First-principles data

Task: estimate the r2SCAN+rVV10 result for a Li dopant on a Co site in cubic V<sub>3</sub>Co (Pm-3n) (1/8 substitution).
Answer: substitution energy 2.70 eV

Q: What does HSE06+D3 give for CaI2 (R-3m)?
A: The volume is 42.5 Å³ per atom.

Task: estimate the HSE06 hybrid DFT result for Ga substituting for Pt in La2Pt6PdB (R-3m) (1 in 24).
Answer: density of states within about 0.4 eV of the Fermi level 0.367 states/eV per atom

Task: estimate the GGA-PBEsol result for monoclinic Ba<sub>2</sub>CN<sub>2</sub>Br<sub>2</sub> (C2/m).
Answer: bulk modulus 37 GPa

Task: estimate the HSE06 hybrid DFT result for a Nb dopant on a Sc site (7-fold site) in rhombohedral Sc<sub>4</sub>Ir<sub>3</sub> (R-3m) (1/16 substitution).
Answer: substitution energy 0.57 eV

Q: What does r2SCAN+SOC give for a (110)-oriented tetragonal ScTi<sub>4</sub>Ir<sub>5</sub> surface (P4/mmm) (thickness t = 8.3 Å) (remark: doubtful)?
A: The density of states within about 0.2 eV of the Fermi level is 0.646 states/eV per atom.

Q: What does HSE06 hybrid DFT give for tetragonal PdNi<sub>2</sub>Zn<sub>3</sub> (P4/mmm) (remark: doubtful: it includes the strain energy of another functional's geometry)?
A: The formation energy is -0.40 eV per atom.

Q: What does r2SCAN+SOC give for a (110)-oriented tetragonal Co<sub>3</sub>Pt<sub>5</sub> surface (P4/mmm) (thickness t = 3.8 Å)?
A: The calculated band gap is 0.00 eV.

Q: What does GGA-PBEsol give for rhombohedral Ir<sub>3</sub>Cu<sub>2</sub> (R-3m)?
A: The calculated band gap is 0.00 eV.

Task: estimate the r2SCAN+rVV10 result for a (110)-oriented monoclinic SrY<sub>2</sub>Ni<sub>4</sub>Ga<sub>2</sub> surface (C2/m) (thickness t = 7.6 Å).
Answer: density of states within about 0.2 eV of the Fermi level 0.791 states/eV per atom

Task: estimate the HSE06 hybrid DFT result for a (11-20)-oriented hexagonal CaHSBr surface (P6<sub>3</sub>mc) (thickness t = 10.8 Å).
Answer: calculated band gap 5.08 eV

Q: What does mBEEF give for a neutral Hf-site vacancy (site 3 of 4) in trigonal Hf<sub>4</sub>TiS<sub>4</sub>Se<sub>6</sub> (P3m1) (45-atom supercell, elemental reference states) (remark: doubtful: it includes the strain energy of another functional's geometry)?
A: The formation energy is 7.27 eV.

Task: estimate the GGA-PBEsol result for monoclinic K<sub>4</sub>CuAgSb<sub>2</sub> (C2/m) (remark: doubtful).
Answer: static dielectric constant 12.3

Task: estimate the GGA-PBEsol result for a neutral Ga-site vacancy (site 1 of 2) in tetragonal Mg<sub>3</sub>Ga<sub>2</sub>Si<sub>3</sub>N<sub>8</sub> (P-4) (32-atom supercell, elemental reference states).
Answer: formation energy 7.87 eV

Q: What does GGA-PBEsol give for a neutral P-site vacancy (site 1 of 3) in rhombohedral In<sub>8</sub>P<sub>3</sub>As<sub>4</sub>Sb (R3m) (48-atom supercell) (remark: doubtful: this method may have relaxed the cell to another structure than the given one)?
A: The net spin moment of the cell is 0.374 μB and the largest spin moment on one atom is 0.028 μB.

Q: What does SG4 give for a neutral Ca-site vacancy in monoclinic CaAuZn<sub>3</sub> (C2/c) (30-atom supercell)?
A: The density of states within about 0.4 eV of the Fermi level is 0.413 states/eV per atom.

Q: What does TASK give for a (10-10)-oriented rhombohedral Li<sub>4</sub>SrBi<sub>2</sub> surface (R-3m) (thickness t = 6.9 Å)?
A: The calculated band gap is 0.00 eV.

Q: What does r2SCAN meta-GGA give for the (010) surface of Ca6O5F (C2/m) (5.1 Å film)?
A: The work function is 2.38 eV.

Q: What does r2SCAN meta-GGA give for trigonal Nb<sub>3</sub>Si<sub>5</sub>C<sub>8</sub> (P3m1)?
A: The density of states within about 0.4 eV of the Fermi level is 0.329 states/eV per atom.

Q: What does rigid-ion Morse (force field) give for tetragonal Li<sub>2</sub>MgTiO<sub>4</sub> (I-4m2) (remark: without LO-TO splitting)?
A: The highest zone-center phonon is 706 cm⁻¹.

Q: What does HSE06 hybrid DFT give for In substituting for Hf in SrHfO3 (Pnma) (1 in 8)?
A: The calculated widest gap near the Fermi level is 5.373 eV, the calculated gap between filled and empty levels is 0.000 eV, the net spin moment of the cell is 1 μB and the largest spin moment on one atom is 0.146 μB.
Experimentally, SrHfO3 (Pnma) has a band gap of 6.1 eV (film, spectroscopic ellipsometry).

Q: What does r2SCAN meta-GGA give for tetragonal LaNiSiN (P4/nmm)?
A: The density of states within about 0.2 eV of the Fermi level is 0.465 states/eV per atom.

Task: estimate the r2SCAN meta-GGA result for a neutral Mg-site vacancy (6-fold site) in trigonal SrMg<sub>5</sub>Bi<sub>4</sub> (P-3m1) (40-atom supercell, elemental reference states).
Answer: formation energy 1.61 eV

Task: estimate the DFT-LDA result for a Ta dopant on a Pt site in 1T-PtSe<sub>2</sub> (1/18 substitution).
Answer: density of states within about 0.4 eV of the Fermi level 0.289 states/eV per atom